Calculated properties

Q: What does Boltzmann equation in r2SCAN+rVV10 give for the indium telluride In7Te10 (R32)?
A: The Wigner coherence term as a fraction of the total lattice thermal conductivity at 300 K (r2SCAN, Boltzmann transport) is 16.00 % and the r2SCAN BTE mode-averaged phonon linewidth normalized by frequency at 300 K is 2.14 %.

Task: estimate the Boltzmann equation in r2SCAN result for Ca2NCl (R-3m).
Answer: Wigner coherence term as a fraction of the total lattice thermal conductivity at 300 K (r2SCAN, Boltzmann transport) 2.07 %, κL anisotropy (max/min) at 300 K from the r²SCAN phonon BTE 2.22, minimum over directions of the lattice thermal conductivity κl at 300 K from r2SCAN Boltzmann transport 4.06 W/mK, r2SCAN BTE mode-averaged phonon linewidth normalized by frequency at 300 K 1.92 %, orientation-averaged phonon thermal conductivity at 300 K from r²SCAN Boltzmann transport calculations 7.36 W/mK and mean phonon thermal conductivity κph at 300 K and 20 nm grain size calculated with the r2SCAN functional 4.16 W/mK

Task: estimate the Boltzmann equation in r2SCAN+rVV10 result for rhombohedral InSe.
Answer: Wigner coherence term as a fraction of the total lattice thermal conductivity at 300 K (r2SCAN, Boltzmann transport) 0.41 %, κL anisotropy (max/min) at 300 K from the r²SCAN phonon BTE 7.07, minimum over directions of the lattice thermal conductivity κl at 300 K from r2SCAN Boltzmann transport 1.62 W/mK, r2SCAN BTE mode-averaged phonon linewidth normalized by frequency at 300 K 0.90 % and average lattice thermal conductivity at 300 K (r2SCAN+rVV10) 8.17 W/mK
Measurements on InSe (R3m) find a thermal conductivity of 1.74 W/(m K) (γ, along c).

Q: What does Boltzmann equation in r2SCAN+rVV10 give for Y3GaS6 (Cmc21)?
A: The Wigner coherence term as a fraction of the total lattice thermal conductivity at 300 K (r2SCAN, Boltzmann transport) is 6.12 %, the κL anisotropy (max/min) at 300 K from the r²SCAN phonon BTE is 1.39, the minimum over directions of the lattice thermal conductivity κl at 300 K from r2SCAN Boltzmann transport is 3.24 W/mK, the r2SCAN BTE mode-averaged phonon linewidth normalized by frequency at 300 K is 1.39 % and the orientation-averaged phonon thermal conductivity at 300 K from r²SCAN Boltzmann transport calculations is 4.07 W/mK.

Task: estimate the Boltzmann equation in r2SCAN result for the barium bismuth nitride Ba3BiN (P63/mmc).
Answer: Wigner coherence term as a fraction of the total lattice thermal conductivity at 300 K (r2SCAN, Boltzmann transport) 9.67 %, κL anisotropy (max/min) at 300 K from the r²SCAN phonon BTE 3.31, minimum over directions of the lattice thermal conductivity κl at 300 K from r2SCAN Boltzmann transport 0.71 W/mK, r2SCAN BTE mode-averaged phonon linewidth normalized by frequency at 300 K 5.05 % and orientation-averaged phonon thermal conductivity at 300 K from r²SCAN Boltzmann transport calculations 1.26 W/mK

Q: What does Boltzmann equation in r2SCAN+rVV10 give for Ge2Te3 (P-31m)?
A: The Wigner coherence term as a fraction of the total lattice thermal conductivity at 300 K (r2SCAN, Boltzmann transport) is 6.27 % and the mean fractional phonon linewidth ⟨Γ/ω⟩ at T = 300 K from vdW-corrected r²SCAN is 2.5 %.

Task: estimate the Boltzmann equation in r2SCAN result for ZnBaOTe (P63mc).
Answer: Wigner coherence term as a fraction of the total lattice thermal conductivity at 300 K (r2SCAN, Boltzmann transport) 1.30 %, κL anisotropy (max/min) at 300 K from the r²SCAN phonon BTE 2.38, minimum over directions of the lattice thermal conductivity κl at 300 K from r2SCAN Boltzmann transport 2.25 W/mK, r2SCAN BTE mode-averaged phonon linewidth normalized by frequency at 300 K 2.04 % and avg. lattice thermal conductivity (LTC) at 300 K with the r2SCAN meta-GGA 4.3 W/mK

Q: What does Boltzmann equation in r2SCAN give for cubic Mg2Ge?
A: The Wigner coherence term as a fraction of the total lattice thermal conductivity at 300 K (r2SCAN, Boltzmann transport) is 2.10 %, the κL anisotropy (max/min) at 300 K from the r²SCAN phonon BTE is 1.00, the minimum over directions of the lattice thermal conductivity κl at 300 K from r2SCAN Boltzmann transport is 10.14 W/mK, the r2SCAN BTE mode-averaged phonon linewidth normalized by frequency at 300 K is 1.14 % and the orientation-averaged phonon thermal conductivity at 300 K from r²SCAN Boltzmann transport calculations is 10.14 W/mK.
Measurements on it find a thermal conductivity of 0.1 W/(cm K) (298 K, modulated Angström method).

Q: What does Boltzmann equation in r2SCAN+rVV10 give for ordered Sn0.5Ge0.5S2 (P2/m)?
A: The Wigner coherence term as a fraction of the total lattice thermal conductivity at 300 K (r2SCAN, Boltzmann transport) is 2.56 %, the lattice thermal conductivity anisotropy κ_max/κ_min at 300 K (dispersion-corrected r2SCAN) is 5.05, the minimum over directions of the lattice thermal conductivity κl at 300 K from r2SCAN Boltzmann transport is 1.89 W/mK, the mean fractional phonon linewidth ⟨Γ/ω⟩ at T = 300 K from vdW-corrected r²SCAN is 2.6 % and the orientation-averaged phonon thermal conductivity at 300 K from r²SCAN Boltzmann transport calculations is 6.78 W/mK.

Q: What does Boltzmann equation in r2SCAN give for the calcium hafnium sulfide Ca6HfS8 (Fm-3m)?
A: The Wigner coherence term as a fraction of the total lattice thermal conductivity at 300 K (r2SCAN, Boltzmann transport) is 6.37 %, the κL anisotropy (max/min) at 300 K from the r²SCAN phonon BTE is 1.00, the minimum over directions of the lattice thermal conductivity κl at 300 K from r2SCAN Boltzmann transport is 5.46 W/mK, the r2SCAN BTE mode-averaged phonon linewidth normalized by frequency at 300 K is 0.96 %, the orientation-averaged phonon thermal conductivity at 300 K from r²SCAN Boltzmann transport calculations is 5.46 W/mK and the mean phonon thermal conductivity κph at 300 K and 20 nm grain size calculated with the r2SCAN functional is 2.43 W/mK.

Task: estimate the Boltzmann equation in r2SCAN result for the lanthanum uranium oxide La6UO12 (R-3).
Answer: Wigner coherence term as a fraction of the total lattice thermal conductivity at 300 K (r2SCAN, Boltzmann transport) 9.31 %, κL anisotropy (max/min) at 300 K from the r²SCAN phonon BTE 1.21, minimum over directions of the lattice thermal conductivity κl at 300 K from r2SCAN Boltzmann transport 4.13 W/mK, r2SCAN BTE mode-averaged phonon linewidth normalized by frequency at 300 K 2.36 % and orientation-averaged phonon thermal conductivity at 300 K from r²SCAN Boltzmann transport calculations 4.42 W/mK

Task: estimate the Boltzmann equation in r2SCAN result for ordered Sc0.25Al0.75N (Amm2).
Answer: Wigner coherence term as a fraction of the total lattice thermal conductivity at 300 K (r2SCAN, Boltzmann transport) 0.00 %, κL anisotropy (max/min) at 300 K from the r²SCAN phonon BTE 1.67, minimum over directions of the lattice thermal conductivity κl at 300 K from r2SCAN Boltzmann transport 70.24 W/mK, r2SCAN BTE mode-averaged phonon linewidth normalized by frequency at 300 K 0.30 % and avg. lattice thermal conductivity (LTC) at 300 K with the r2SCAN meta-GGA 87.0 W/mK

Q: What does Boltzmann equation in r2SCAN+rVV10 give for the cesium manganese telluride Cs2MnTe2 (Ibam)?
A: The Wigner coherence term as a fraction of the total lattice thermal conductivity at 300 K (r2SCAN, Boltzmann transport) is 11.30 % and the r2SCAN BTE mode-averaged phonon linewidth normalized by frequency at 300 K is 3.04 %.

Q: What does Boltzmann equation in r2SCAN+rVV10 give for the cesium lithium zinc sulfide CsLiZnS2 (I-4m2)?
A: The Wigner coherence term as a fraction of the total lattice thermal conductivity at 300 K (r2SCAN, Boltzmann transport) is 1.67 %, the κL anisotropy (max/min) at 300 K from the r²SCAN phonon BTE is 1.69, the minimum over directions of the lattice thermal conductivity κl at 300 K from r2SCAN Boltzmann transport is 2.39 W/mK, the r2SCAN BTE mode-averaged phonon linewidth normalized by frequency at 300 K is 1.65 %, the orientation-averaged phonon thermal conductivity at 300 K from r²SCAN Boltzmann transport calculations is 3.48 W/mK and the average κ_lat (r2SCAN+vdW, 300 K, grain size 50 nm) is 1.9 W/mK.

Task: estimate the Boltzmann equation in r2SCAN result for MgCa2BaSi2O8 (P-3).
Answer: Wigner coherence term as a fraction of the total lattice thermal conductivity at 300 K (r2SCAN, Boltzmann transport) 12.55 %, κL anisotropy (max/min) at 300 K from the r²SCAN phonon BTE 1.23, κ_lat along the lowest-conductivity axis (T = 300 K, r²SCAN) 3.16 W/mK, r2SCAN BTE mode-averaged phonon linewidth normalized by frequency at 300 K 2.15 % and orientation-averaged phonon thermal conductivity at 300 K from r²SCAN Boltzmann transport calculations 3.40 W/mK

Task: estimate the Boltzmann equation in r2SCAN result for SrCaYRuO6 (Pc).
Answer: Wigner coherence term as a fraction of the total lattice thermal conductivity at 300 K (r2SCAN, Boltzmann transport) 18.00 % and r2SCAN BTE mode-averaged phonon linewidth normalized by frequency at 300 K 2.80 %

Task: estimate the Boltzmann equation in r2SCAN result for the hafnium tin oxide Hf3SnO8 (P2).
Answer: Wigner coherence term as a fraction of the total lattice thermal conductivity at 300 K (r2SCAN, Boltzmann transport) 3.00 %, κL anisotropy (max/min) at 300 K from the r²SCAN phonon BTE 1.55, κ_lat along the lowest-conductivity axis (T = 300 K, r²SCAN) 8.49 W/mK, r2SCAN BTE mode-averaged phonon linewidth normalized by frequency at 300 K 1.30 % and orientation-averaged phonon thermal conductivity at 300 K from r²SCAN Boltzmann transport calculations 11.41 W/mK

Task: estimate the Boltzmann equation in r2SCAN result for the mercury beryllium selenide HgBeSe2 (I-42d).
Answer: Wigner coherence term as a fraction of the total lattice thermal conductivity at 300 K (r2SCAN, Boltzmann transport) 8.00 %, κL anisotropy (max/min) at 300 K from the r²SCAN phonon BTE 1.13, minimum over directions of the lattice thermal conductivity κl at 300 K from r2SCAN Boltzmann transport 1.42 W/mK, r2SCAN BTE mode-averaged phonon linewidth normalized by frequency at 300 K 3.20 % and avg. lattice thermal conductivity (LTC) at 300 K with the r2SCAN meta-GGA 1.54 W/mK

Q: What does Boltzmann equation in r2SCAN give for Cd4GeS6 (Cc)?
A: The Wigner coherence term as a fraction of the total lattice thermal conductivity at 300 K (r2SCAN, Boltzmann transport) is 11.17 %, the κL anisotropy (max/min) at 300 K from the r²SCAN phonon BTE is 1.34, the minimum over directions of the lattice thermal conductivity κl at 300 K from r2SCAN Boltzmann transport is 1.05 W/mK, the r2SCAN BTE mode-averaged phonon linewidth normalized by frequency at 300 K is 2.54 % and the orientation-averaged phonon thermal conductivity at 300 K from r²SCAN Boltzmann transport calculations is 1.25 W/mK.

Task: estimate the Boltzmann equation in r2SCAN result for the gadolinium gallium oxide Gd3GaO (Pm-3m).
Answer: Wigner coherence term as a fraction of the total lattice thermal conductivity at 300 K (r2SCAN, Boltzmann transport) 2.17 % and r2SCAN BTE mode-averaged phonon linewidth normalized by frequency at 300 K 1.70 %

Q: What does Boltzmann equation in r2SCAN+rVV10 give for ordered BeTe0.5Se0.5 (I-42d)?
A: The Wigner coherence term as a fraction of the total lattice thermal conductivity at 300 K (r2SCAN, Boltzmann transport) is 0.45 %, the κL anisotropy (max/min) at 300 K from the r²SCAN phonon BTE is 1.01, the minimum over directions of the lattice thermal conductivity κl at 300 K from r2SCAN Boltzmann transport is 44.26 W/mK, the r2SCAN BTE mode-averaged phonon linewidth normalized by frequency at 300 K is 0.25 % and the average lattice thermal conductivity at 300 K (r2SCAN+rVV10) is 44.43 W/mK.

Task: estimate the Boltzmann equation in r2SCAN result for the radium gallium oxide RaGa2O4 (P63).
Answer: Wigner coherence term as a fraction of the total lattice thermal conductivity at 300 K (r2SCAN, Boltzmann transport) 50.25 % and mean phonon Γ/ω (r2SCAN, 300 K) 4.7 %

Q: What does Boltzmann equation in r2SCAN give for PbHg2SiP4 (I-4)?
A: The Wigner coherence term as a fraction of the total lattice thermal conductivity at 300 K (r2SCAN, Boltzmann transport) is 3.62 %, the κL anisotropy (max/min) at 300 K from the r²SCAN phonon BTE is 1.26, the minimum over directions of the lattice thermal conductivity κl at 300 K from r2SCAN Boltzmann transport is 1.48 W/mK, the r2SCAN BTE mode-averaged phonon linewidth normalized by frequency at 300 K is 1.62 % and the avg. lattice thermal conductivity (LTC) at 300 K with the r2SCAN meta-GGA is 1.74 W/mK.

Task: estimate the Boltzmann equation in r2SCAN result for B3 MgSe.
Answer: Wigner coherence term as a fraction of the total lattice thermal conductivity at 300 K (r2SCAN, Boltzmann transport) 1.00 %, κL anisotropy (max/min) at 300 K from the r²SCAN phonon BTE 1.00, minimum over directions of the lattice thermal conductivity κl at 300 K from r2SCAN Boltzmann transport 26.86 W/mK, r2SCAN BTE mode-averaged phonon linewidth normalized by frequency at 300 K 0.70 % and avg. lattice thermal conductivity (LTC) at 300 K with the r2SCAN meta-GGA 27.0 W/mK

Q: What does Boltzmann equation in r2SCAN give for the strontium silver oxide Sr3Ag2O5 (Immm)?
A: The Wigner coherence term as a fraction of the total lattice thermal conductivity at 300 K (r2SCAN, Boltzmann transport) is 11.69 % and the r2SCAN BTE mode-averaged phonon linewidth normalized by frequency at 300 K is 5.04 %.

Q: What does Boltzmann equation in r2SCAN give for the aluminum nitride AlN?
A: The Wigner coherence term as a fraction of the total lattice thermal conductivity at 300 K (r2SCAN, Boltzmann transport) is 0.03 %, the κL anisotropy (max/min) at 300 K from the r²SCAN phonon BTE is 1.12, the minimum over directions of the lattice thermal conductivity κl at 300 K from r2SCAN Boltzmann transport is 311.57 W/mK, the r2SCAN BTE mode-averaged phonon linewidth normalized by frequency at 300 K is 0.19 % and the avg. lattice thermal conductivity (LTC) at 300 K with the r2SCAN meta-GGA is 336.94 W/mK.
Measurements on it find a thermal conductivity of 285 W/(m K) (295 K).

Q: What does Boltzmann equation in r2SCAN+rVV10 give for K2Sn2O3 (I213)?
A: The Wigner coherence term as a fraction of the total lattice thermal conductivity at 300 K (r2SCAN, Boltzmann transport) is 15.11 %, the κL anisotropy (max/min) at 300 K from the r²SCAN phonon BTE is 1.00, the minimum over directions of the lattice thermal conductivity κl at 300 K from r2SCAN Boltzmann transport is 1.51 W/mK, the r2SCAN BTE mode-averaged phonon linewidth normalized by frequency at 300 K is 4.05 % and the average lattice thermal conductivity at 300 K (r2SCAN+rVV10) is 1.51 W/mK.

Task: estimate the Boltzmann equation in r2SCAN result for Ca6ZrO8 (Fm-3m).
Answer: Wigner coherence term as a fraction of the total lattice thermal conductivity at 300 K (r2SCAN, Boltzmann transport) 5.56 %, κL anisotropy (max/min) at 300 K from the r²SCAN phonon BTE 1.00, κ_lat along the lowest-conductivity axis (T = 300 K, r²SCAN) 7.50 W/mK, r2SCAN BTE mode-averaged phonon linewidth normalized by frequency at 300 K 1.94 % and orientation-averaged phonon thermal conductivity at 300 K from r²SCAN Boltzmann transport calculations 7.47 W/mK

Task: estimate the Boltzmann equation in r2SCAN+rVV10 result for In3AsTe6 (P-1).
Answer: Wigner coherence term as a fraction of the total lattice thermal conductivity at 300 K (r2SCAN, Boltzmann transport) 16.33 %, r2SCAN BTE mode-averaged phonon linewidth normalized by frequency at 300 K 3.91 %, orientation-averaged phonon thermal conductivity at 300 K from r²SCAN Boltzmann transport calculations 0.76 W/mK and average κ_lat (r2SCAN+vdW, 300 K, grain size 20 nm) 0.455 W/mK

Q: What does Boltzmann equation in r2SCAN give for Zn3TeS2 (Cc)?
A: The Wigner coherence term as a fraction of the total lattice thermal conductivity at 300 K (r2SCAN, Boltzmann transport) is 1.07 %, the κL anisotropy (max/min) at 300 K from the r²SCAN phonon BTE is 1.18, the minimum over directions of the lattice thermal conductivity κl at 300 K from r2SCAN Boltzmann transport is 12.56 W/mK, the r2SCAN BTE mode-averaged phonon linewidth normalized by frequency at 300 K is 1.69 % and the avg. lattice thermal conductivity (LTC) at 300 K with the r2SCAN meta-GGA is 13.6 W/mK.

Task: estimate the Boltzmann equation in r2SCAN+rVV10 result for Sr2AsBr (R-3m).
Answer: Wigner coherence term as a fraction of the total lattice thermal conductivity at 300 K (r2SCAN, Boltzmann transport) 3.36 %, lattice thermal conductivity anisotropy κ_max/κ_min at 300 K (dispersion-corrected r2SCAN) 1.69, lattice thermal conductivity along the least conductive direction at 300 K (dispersion-corrected r2SCAN) 1.46 W/mK, mean fractional phonon linewidth ⟨Γ/ω⟩ at T = 300 K from vdW-corrected r²SCAN 2.0 % and orientation-averaged phonon thermal conductivity at 300 K from r²SCAN Boltzmann transport calculations 2.13 W/mK

Task: estimate the Boltzmann equation in r2SCAN result for the rubidium lead oxide Rb2PbO3 (Pnma).
Answer: Wigner coherence term as a fraction of the total lattice thermal conductivity at 300 K (r2SCAN, Boltzmann transport) 22.05 %, κL anisotropy (max/min) at 300 K from the r²SCAN phonon BTE 2.02, minimum over directions of the lattice thermal conductivity κl at 300 K from r2SCAN Boltzmann transport 0.82 W/mK, r2SCAN BTE mode-averaged phonon linewidth normalized by frequency at 300 K 6.88 % and avg. lattice thermal conductivity (LTC) at 300 K with the r2SCAN meta-GGA 1.16 W/mK